Calculated properties

1. Ti5C2N3 (#139), uniaxial strain ∥ [001]: +1.5%: GGA-PBE V/N 9.9 Å3/atom
2. GaScInN3 (P3m1): GGA-PBE Debye temperature from elastic constants 550.4 K
3. HfTiB4 (#191), uniaxial strain ∥ [0001]: +2.4%: LAK N(E) within ~0.2 eV of E_F 0.112 states/eV per atom, strain energy 7.262 meV/atom, uniaxial stress (+ tensile, − compressive) 10.05 GPa
4. GeSiO4 (#65), uniaxial strain ∥ [010]: +3%, transverse dimensions constant: GGA-PBE static relative permittivity 18.5
5. Na2SnMoO6 (#148): PBE0@PBE theoretical smallest direct gap 5.064 eV
6. Pt (#225): GFN1-xTB (tight binding) elastic modulus C11 196.6 GPa, elastic modulus C12 192.1 GPa, elastic modulus C44 -23.39 GPa [experiment: C11 = 347 GPa (cubic, single crystal, 298 K), C12 = 254 GPa (fcc), C44 = 76.5 GPa (single crystal, 300 K)]
7. Cu2Sc2S3Se (#5), uniaxial strain ∥ [100]: -3%: PBE0 theoretical smallest direct gap 3.016 eV
8. AuYTe2 (#160): GGA-PBE (remark: doubtful) lattice constant c 24.31 Å
9. hexagonal InN: GGA-PBE K_0 120 GPa [experiment: bulk modulus = 139 GPa (wurtzite, X-ray)]
10. L12 ScAl3 (#221), -1.5% (001) biaxial strain: GGA-PBE lowest Γ-point phonon frequency excluding acoustic modes (imaginary reported as negative) 233.3 cm-1
11. rock-salt CaO (Fm-3m): SevenNet-0 (machine-learned potential) V/N 14.2 Å3/atom [experiment: volume = 13.97 Å³/atom (293 K, diffraction)]
12. InPS4 (I-4), +1.5% biaxial strain in the (100) plane, other dimensions held: HSE06@PBE theoretical smallest direct gap 3.527 eV [experiment: unstrained InPS4 (I-4): band gap = 3.44 eV]
13. Na4TaO4 (#87): SevenNet-0 (machine-learned potential) V/N 15.8 Å3/atom
14. K2Na3Ag3Se4 (Cm): revTPSS theoretical smallest direct gap 1.142 eV
15. LaRh3B (#221): MACE-MPA-0 (machine-learned potential) V/N 15.7 Å3/atom [experiment: volume = 15.42 Å³/atom (diffraction)]
16. ZrTa2NbN4 (#65), at a pressure of 3 GPa: GGA-PBE lattice parameter along the a axis 6.263 Å, unit cell dimension b 8.879 Å, lattice constant c 3.157 Å, theoretical density 11.39 g cm⁻³, mean nearest-neighbour distance 2.213 Å
17. Cd3PbTe4 (Amm2): GGA-PBEsol (remark: without LO-TO splitting) highest Γ-point phonon frequency 143 cm-1
18. InAl3P2Sb2 (Pm): GGA-PBE average Al-site bond length (4 nearest neighbors) 2.545 Å
19. La4PdNiO8 (#12), at a pressure of 4.5 GPa: GGA-PBE (remark: not the ground state) N(E) within ~0.4 eV of E_F 0.138 states/eV per atom, spin polarisation in the vicinity of the Fermi level -16.19 %, maximum site-projected spin moment 0.967 μB
20. NbSTe, 2D sheet: RPBE N(E) within ~0.2 eV of E_F 1.158 states/eV per atom
21. AlB7N8 (#35), uniaxial strain ∥ [001]: -3%: HSE06@PBE theoretical smallest direct gap 5.454 eV
22. InS (#225): GGA-PBE theoretical density 5.299 g cm⁻³, mean nearest-neighbour distance 2.844 Å, lattice parameter along the a axis 5.689 Å, average S-site bond length (6 nearest neighbors) 2.844 Å [experiment: InS (Pnnm): density = 5.18 g/cm³]
23. MnRu2CoGe2 (#156), lattice parameters set to MnFe2CoGe2 values: LDA total magnetic moment per atom 0.66 μB/atom
24. GeSi3O8 (C2), -0.8% biaxial strain in the (001) plane: MACE-MPA-0 (machine-learned potential) strain energy 0.346 meV/atom, mean in-plane stress σ_∥ (positive = tensile) -0.438 GPa
25. α-Ga2O3 (#167), uniaxial strain ∥ [1-100]: -0.75%: GGA-PBEsol average electron effective mass 0.23 m0 [experiment: Ga2O3 (alpha (corundum, rhombohedral), R-3c): electron mass = 0.316 m_e (film, along c, infrared ellipsometry)]
26. Ge3Si5 (#38), +4.5% (001) biaxial strain: r²SCAN theoretical bandgap 0.00 eV
27. Cs5LiS3 (#189), at a pressure of 2 GPa: LDA theoretical smallest direct gap 1.344 eV
28. CdZnSnGeO6 (#146): GGA-PBEsol hole conductivity effective mass (directional harmonic mean) 2.408 m0
29. TcN (#216): PET-MAD-S 1.6 (machine-learned potential) ΔE relative to the NiAs-type structure -14.83 meV/atom
30. HgGeS2, sheet, on the lattice of HgGeSe2: HSE (remark: doubtful) IP 6.37 eV
31. ε-TaN (#189), +3% biaxial strain in (0001), no Poisson relaxation: GGA-PBEsol strain energy 45.30 meV/atom, mean in-plane stress σ_∥ (positive = tensile) 20.46 GPa
32. MnRh6Co (#187), uniaxial strain ∥ [1-100]: -3.6%: MACE-MPA-0 (machine-learned potential) V/N 13.5 Å3/atom